First-principles data

We ran r2SCAN+D3 on perovskite TiYO<sub>3</sub> and found that its cell volume per atom is 11.4 A^3/atom. As measured, it has a volume of 11.55 Å³/atom (293 K, diffraction). When CsCl-type CdTm is calculated with MS2, the cell volume per atom is 24.1 A^3/atom. When CdTm (Pm-3m) is measured, the volume is 24.21 Å³/atom (diffraction). When NdAlO3 (space group R-3c) is calculated with r2SCAN+rVV10, the cell volume per atom is 10.5 A^3/atom. In experiments on it, the volume is 10.69 Å³/atom (diffraction). We ran HSE06 on cubic WNiBa<sub>2</sub>O<sub>6</sub> (space group Fm-3m) and found that its cell volume per atom is 13.1 A^3/atom. Experimentally, it has a volume of 13.12 Å³/atom (diffraction). We ran LDA on hexagonal AlSc<sub>2</sub> (space group P6<sub>3</sub>/mmc) and found that its cell volume per atom is 19.9 A^3/atom. We ran RPBE on hexagonal Ba<sub>4</sub>Ge<sub>3</sub>S<sub>9</sub>Cl<sub>2</sub> (space group P6<sub>3</sub>) and found that its cell volume per atom is 31.4 A^3/atom. In experiments on it, the volume is 27.96 Å³/atom (293 K, diffraction). We ran HSE06 on Tl2SnS3 (space group C2/m) and found that its cell volume per atom is 29.2 A^3/atom. In experiments on it, the volume is 27.15 Å³/atom (diffraction). When M-type hexaferrite Fe<sub>12</sub>PbO<sub>19</sub> is calculated with RPBE, the cell volume per atom is 11.2 A^3/atom. In experiments on Fe12PbO19 (P63/mmc), the volume is 10.44 Å³/atom (diffraction).